DFT results

At the HSE level, a (101) surface slab of Al1 Hf5 Pb2 (thickness ~7 Å, Sn replacing the outermost Pb atoms) shows a calculated electronic band gap of 0.00 eV.

According to GGA-PBEsol, a neutral Zn self-interstitial in Ba3 Mg2 Zn1 in P4/mmm (24-atom cell, chemical potentials of the pure elements) (remark: doubtful) has a defect formation energy of 0.46 eV.

According to GGA-PBEsol, the (100) surface of BaIrRhP2 in I-4m2 (5.9 Å film) (remark: doubtful: the cells may differ in a second way, such as a distortion that only some of them made, so their differences needn't come from the stated change) has a surface energy σ of 1.26 J/m2.

At the r2SCAN+D3(BJ) level, a neutral Se vacancy defect (site 2 of 2) in Hf5 S8 Se2 in P3m1 (45 atoms per supercell) shows an average outward breathing displacement of the defect's nearest neighbours of 0.339 Å and a greatest distance moved by any host atom of 0.359 Å.

According to r2SCAN+SOC, Ga substituting for Pd in delta-Pd2Al3 in P-3m1 (1 in 12) has an electronic DOS in a window of about ±0.4 eV centered on the Fermi energy of 0.205 states/eV per atom.

At the HSE level, KRbAl2As2O in P-1 shows an atomic volume of 23.7 Å³ per atom.

At the LDA level, the (101̄0) surface of Co1 Sn1 in P6₃/mmc (13.3 Å slab) shows an electronic DOS in a window of about ±0.2 eV centered on the Fermi energy of 1.057 states/eV per atom.

At the LDA level, F2 Fe1 Mn1 Se2 in Pm shows a magnetic moment per atom of 1.13 μB/atom.

At the r²SCAN level, neutral interstitial Ar in Ge1 Hg1 Sr2 in Fm3̄m (32-atom cell, chemical potentials of the pure elements) (remark: doubtful) shows a defect formation energy of 3.87 eV.

At the HSE level, the (100) surface of perovskite ZnGeO₃ in Pnma (10.1 Å slab) shows a calculated lowest direct band-gap energy E_dir of 3.417 eV.

At the r²SCAN level, the (101̄0) surface of Ca1 Sn1 Zn1 in P6₃mc (8.0 Å slab) shows a vacuum work function of 4.12 eV.

At the HSE level, a neutral Ge vacancy defect (site 5 of 6) in Ge2 S1 Se1 in P3m1 (48 atoms per supercell) shows a calculated width of the largest electronic gap close to E_F of 0.337 eV and a calculated occupied-unoccupied gap of 0.000 eV. In experiments on undoped Ge2 S1 Se1 (alloy, Pnma), the band gap is 1.28 eV (optical absorption).